* alpha′-Ag3In, (111) surface plane, slab thickness = 4.8 Å: DFT (PBEsol) (remark: doubtful) density of states within about 0.2 eV of the Fermi level 0.330 states/eV per atom
* C6 Ge1 Si4 Sn1 (Cm, no. 8): SCAN (remark: doubtful: it includes the strain energy of another functional's geometry) formation energy 0.06 eV per atom
* Cd2 S3 Te1 Zn2 (P3m1, no. 156), (11-20) surface plane, slab thickness = 4.0 Å: DFT (r2SCAN) electron affinity 3.17 eV
* Cd3ZnTe4 (cadmium zinc telluride) (P3m1, no. 156), neutral Zn vacancy defect (VZn), cell size N_atoms = 32: DFT (PBE) mean outward shift of the defect site's first shell of neighbours -0.060 Å, largest shift of a host atom 0.310 Å
* α-Ge3N4: DFT (LDA) (remark: doubtful) formation energy -0.34 eV per atom [expt.: Ge3N4 (phase not stated): formation enthalpy = -15.1 kcal/mol (298 K)]
* L10 NiPt (P4/mmm), (110) surface, 11.5 Å film: DFT (PBE) surface energy 2.01 J/m²
* SrTiO3 (R3m), neutral Ti vacancy, 35-atom cell: DFT (PBEsol) mean outward shift of the defect site's first shell of neighbours 0.112 Å, largest shift of a host atom 0.200 Å
* Cr1 Si1 Te3 (R-3, no. 148), two-dimensional structure, 2-layer-thick film: rev-vdW-DF2 hole mass (harmonic mean over directions) 0.304 m_e, largest spin moment on one atom 3.023 μB
* In6 S1 Se3 Te2 (Cm, no. 8), two-dimensional structure, layer number N = 1: PET-OMat-S (machine-learned potential) (remark: doubtful: it includes the strain energy of another functional's geometry) cleavage energy -0.05 J/m²
* La2 O2 Te1 (I4/mmm, no. 139), (101) surface plane, slab thickness = 7.9 Å: DFT (PBE) surface energy 0.71 J/m²
* Li3N-type Na3N, (11-20) surface plane, slab thickness = 8.9 Å: DFT (PBEsol) density of states within about 0.2 eV of the Fermi level 0.335 states/eV per atom
* Al4 As5 Ga2 P1 (P3m1, no. 156): PET-OMat-S (machine-learned potential) formation energy -0.45 eV per atom
* NaLiAl2O4 (sodium lithium aluminum oxide) (C2/m, no. 12), (010) surface plane, slab thickness = 4.3 Å: DFT (PBEsol) surface energy 1.94 J/m²
* In3GaP4 (indium gallium phosphide) (P3m1, no. 156), neutral P vacancy defect (VP) (site 3 of 8), cell size N_atoms = 48: hybrid DFT (HSE06) (remark: doubtful: a missing or small moment may come from starting with too little spin, or none) calculated widest gap near the Fermi level 0.719 eV, calculated gap between filled and empty levels 0.000 eV, net spin moment of the cell 0.000 μB, largest spin moment on one atom 0.000 μB [expt.: In0.75Ga0.25P (P63mc): band gap = 1.6 eV (nanostructure, 10 K, photoluminescence assigned to band-to-band emission)]
* Al1 B1 N2 (P3m1, no. 156), neutral antisite B on the Al sublattice (BAl), 36-atom host supercell, chemical potentials taken from the elemental phases: MACE-MPA-0 (machine-learned potential) formation energy 0.25 eV
* Cu2InAlO4 (P-3m1), (10-10) surface, 8.1 Å film: DFT (PBE) mean distance to the nearest neighbour 1.898 Å, distance between the film's outermost nuclei 7.775 Å, shortest distance between two atoms 1.837 Å
* C1 N2 Nb2 W1 (P3m1, no. 156): DFT (PBE) elastic constant C33 775.2 GPa, elastic constant C44 227.5 GPa, Poisson's ratio (Hill average) 0.226, longitudinal speed of sound in a polycrystal 7.720 km/s, transverse speed of sound in a polycrystal 4.593 km/s, elastic Debye temperature 684.0 K
* corundum-type V2O3, (0001) surface plane, slab thickness = 4.8 Å: DFT (PBE) mean distance to the nearest neighbour 1.835 Å, distance between the film's outermost nuclei 3.635 Å, shortest distance between two atoms 1.800 Å
* B20 RuSi, Ge on the Si site (GeSi), 1-in-16 replacement: DFT (PBE) substitution energy 0.84 eV
* O6 Si2 Ti1 (C2/c, no. 15), (001) surface plane, slab thickness = 5.0 Å: DFT (PBE) ionization potential 7.26 eV
* 3R-GaSe, two-dimensional structure, layer number N = 1: SevenNet-l3i5+D3(BJ) (machine-learned potential) formation energy -0.50 eV per atom
* Al2Cu intermetallic (P-3m1, no. 164), Ag on the Cu site (AgCu), +2% biaxial strain in the (0001) plane (cubic {111}), 1 in 9 substituted: PET-OMAD-S (machine-learned potential) substitution energy 0.17 eV
* B1 Ga1 N2 (P3m1, no. 156), neutral N vacancy defect (VN) (next to 3 B and 1 Ga), cell size N_atoms = 36: DFT (LDA) calculated widest gap near the Fermi level 2.191 eV, calculated gap between filled and empty levels 0.000 eV
* C1 Hf1 N3 Ti3 (P4/mmm, no. 123), neutral antisite Hf on the Ti sublattice (HfTi) (next to 6 N), cell size N_atoms = 32: DFT (PBE) mean outward shift of the defect site's first shell of neighbours 0.024 Å, largest shift of a host atom 0.030 Å
* AuCuSn8 intermetallic (C222, no. 21), (010) surface plane, slab thickness = 5.8 Å: DFT (r2SCAN) (remark: doubtful: it includes the strain energy of another functional's geometry) surface energy 0.35 J/m²
* Ta3NbS8 (tantalum niobium sulfide) (Pmm2, no. 25), Se on the S site (SeS) (site 1 of 4), 1-in-16 replacement: PBE+D3(BJ) lattice constant a 3.309 Å, lattice constant b 11.69 Å, lattice constant c 5.728 Å, mean distance from the doped site to its 3 nearest neighbours 2.595 Å, change in volume per atom 0.838 %
* AlCu, (100) film, about 11 Å thick, with Sn for the outermost Al: WC density of states within about 0.2 eV of the Fermi level 0.287 states/eV per atom
* C3 N1 Ta2 V2 (Fmm2, no. 42): DFT (r2SCAN) formation energy -0.46 eV per atom
* ZrW2 intermetallic (Fd-3m, no. 227), Nb on the W site (NbW), 1-in-16 replacement: PET-OMAD-S (machine-learned potential) substitution energy 0.35 eV
* Li2NbBiO6 (lithium niobium bismuth oxide) (R-3, no. 148), (11-20) surface plane, slab thickness = 10.5 Å: PBE0@PBE ionization potential 8.78 eV
* As3 In4 P1 (P-43m, no. 215), neutral P vacancy defect (VP), 32-atom host supercell, chemical potentials taken from the elemental phases: WC (remark: doubtful: it includes the strain energy of another functional's geometry) formation energy 2.50 eV
* Pb1 Sb4 Te7 (P-3m1, no. 164), neutral Sb vacancy defect (VSb) (site 2 of 2), 36-atom host supercell, chemical potentials taken from the elemental phases: PET-OMAD-S (machine-learned potential) (remark: doubtful: it includes the strain energy of another functional's geometry) formation energy 1.50 eV